compound; space group; system; method; calculated bandgap [eV]; expt.
SiGeC14; No. 44; -; GFN1-xTB (tight binding); 3.15; -
Ga2YLuO6; No. 44; at the lattice parameters of LuYAl2O6; B3LYP+D3(BJ)-ATM; 6.57; -
TiLaKO4; No. 129; +1.6% biaxial strain in (001), no Poisson relaxation; HSE06; 4.01; unstrained TiLaKO4 (P4/nmm): band gap = 4.09 eV (powder)
Mo2S3Se; No. 156; uniaxially strained by +1.5% along [1-100]; HSEsol; 1.18; Mo2S3Se (alloy, P63/mmc): optical gap = 1.79 eV (1 layer, photoluminescence)
lithium tantalate; No. 127; -; r²SCAN; 2.88; LiTaO3 (R3c): band gap = 4.8 eV (powder, UV-vis diffuse reflectance)
defect chalcopyrite HgGa2Se4; I-4; +1.5% uniaxial strain along [001]; MS2; 1.35; unstrained HgGa2Se4 (defect chalcopyrite, I-4): band gap = 1.95 eV (298 K)
bismuth tribromide; -; freestanding sheet; HSE06@PBE; 3.81; -
bismuth oxide bromide; No. 62; -; HSEsol; 3.57; BiOBr (P4/nmm): band gap = 2.6 eV (approximate value)
BiAg2Au; No. 187; -; PBE; 0.00; -
CoPdAgIn; F-43m; at 4 GPa; r2SCAN+rVV10; 0.00; -
Ni2CoSi6; No. 71; (001) in-plane biaxial strain of -1.5%; PBE; 0.00; -
Al2PAs; No. 160; -; HSE06@PBE; 2.05; -